Crystal; Symmetry; Case; experiment; Functional; B0 [GPa]
CaMg2C3N6; C2/m; -; -; PBEsol; 93
K3Ba; Fm-3m; -; -; PBEsol; 5
Ga3P2As; I-4m2; -; -; PET-OMAD-S (machine-learned potential); 73
rock-salt ZnO; Fm-3m; under 6 GPa; ZnO (Fm-3m): bulk modulus = 202.5 GPa (powder, 300 K, high-pressure X-ray diffraction); PET-OMAD-S (machine-learned potential); 221
Al3NP2; P3m1; -; -; LDA; 107
diamond cubic Si; -; -; bulk modulus = 99 GPa (diamond); PBEsol; 94
KAsF6; R-3m; -; -; PBEsol; 18
CaCN2; R-3m; -; -; PET-OMAD-S (machine-learned potential); 71
NaTl-type LiZn; Fd-3m; -; -; PBEsol; 48
rock-salt LaP; Fm-3m; -; bulk modulus = 67 GPa; PBEsol; 78
ordered PbS0.5Se0.5; P3m1; -; -; revPBE; 29
ordered Sn0.25Si0.75O2; Immm; -; -; PET-OMAD-S (machine-learned potential); 252
RhCuAg2; P4/mmm; -; -; PBEsol; 161
full-Heusler YPd2Pb; -; -; -; PBEsol; 111
AlB2-type HfB2; -; -; bulk modulus = 222 GPa; PBEsol; 266
AlB2-type VB2; P6/mmm; -; bulk modulus = 322 GPa; PBEsol; 300
Ti2CO; R-3m; -; -; MACE-MPA-0 (machine-learned potential); 213
ordered CdSe0.5Te0.5; R3m; -; -; PBEsol; 46
MoSiC2; R3m; -; -; PBEsol; 224
Ga2AlN3; I-4m2; -0.5% biaxial strain in the (001) plane; -; PBEsol; 198
β-cristobalite SiO2; I-42d; under 2 GPa; SiO2 (amorphous, fused silica) at ambient pressure: bulk modulus = 37 GPa (approximate value); PBEsol; 29
YLuNi2Sb2; P-4m2; -; -; PET-OMAD-S (machine-learned potential); 101
Mg2TiSnO6; R3; -; -; PBE; 147
MgGeN2; P3m1; -3% biaxial strain in the (0001) plane; -; PBEsol; 167